First-principles data

rhombohedral Ba3Zn3AsP2H3 in R3
functional: MACE-MPA-0 (machine-learned potential)
remark: without LO-TO splitting
maximum zone-center phonon frequency (no LO-TO splitting): 1111 cm-1

monoclinic ordered Rb1.25K0.75S in Pm
functional: PET-MAD-S 1.6 (machine-learned potential)
remark: without LO-TO splitting
maximum zone-center phonon frequency (no LO-TO splitting): 202 cm-1

orthorhombic Na2Ag2Al in Immm
functional: HSE12s
remark: without LO-TO splitting
maximum zone-center phonon frequency (no LO-TO splitting): 283 cm-1

rhombohedral K2ZnGeCl6 in R3, +1.5% (10-10) biaxial strain
functional: B3LYP
remark: without LO-TO splitting
maximum zone-center phonon frequency (no LO-TO splitting): 332 cm-1

tetragonal BaCu2Sb2 in P4/nmm
functional: PET-OMat-S (machine-learned potential)
remark: without LO-TO splitting
maximum zone-center phonon frequency (no LO-TO splitting): 163 cm-1

trigonal InAl2PAs2 in P3m1
functional: r²SCAN
remark: without LO-TO splitting
maximum zone-center phonon frequency (no LO-TO splitting): 422 cm-1

tetragonal RbTl2NbSe4 in I-42m
functional: MACE-MPA-0 (machine-learned potential)
remark: without LO-TO splitting
maximum zone-center phonon frequency (no LO-TO splitting): 288 cm-1

BaCoNiAs2 in I-4m2
functional: SevenNet-0 (machine-learned potential)
remark: without LO-TO splitting
maximum zone-center phonon frequency (no LO-TO splitting): 227 cm-1

Sr2CuZnO4 in P4/mmm
functional: r²SCAN
remark: without LO-TO splitting
maximum zone-center phonon frequency (no LO-TO splitting): 765 cm-1

MoSi2-type Au2Al in I4/mmm, +1% (001) biaxial strain
functional: SOGGA
remark: without LO-TO splitting
maximum zone-center phonon frequency (no LO-TO splitting): 205 cm-1

Mg4SnSe2Te3 in R3m, +1% biaxial strain in the (0001) plane
functional: PET-OMat-S (machine-learned potential)
remark: without LO-TO splitting
maximum zone-center phonon frequency (no LO-TO splitting): 273 cm-1

tetragonal HfMoN in P4/nmm
functional: GGA-PBEsol
remark: without LO-TO splitting
maximum zone-center phonon frequency (no LO-TO splitting): 580 cm-1

C40 WSi2, +0.5% uniaxial deformation along [1-100]
functional: GGA-PBEsol
remark: without LO-TO splitting
maximum zone-center phonon frequency (no LO-TO splitting): 420 cm-1
experimental value: WSi2 (I4/mmm): highest zone-centre phonon 450 cm⁻¹ (film, Raman scattering)

orthorhombic ordered Sn0.5Si0.125Ge0.375 in Pmm2, strained +2.25% in shear between [001] and [100]
functional: GGA-PBEsol
remark: without LO-TO splitting
maximum zone-center phonon frequency (no LO-TO splitting): 331 cm-1

tetragonal YCoBN in P4/nmm
functional: MACE-MPA-0 (machine-learned potential)
remark: without LO-TO splitting
maximum zone-center phonon frequency (no LO-TO splitting): 844 cm-1

tetragonal CaCuTeF in P4/nmm, -0.75% (001) biaxial strain
functional: GGA-PBEsol
remark: without LO-TO splitting
maximum zone-center phonon frequency (no LO-TO splitting): 294 cm-1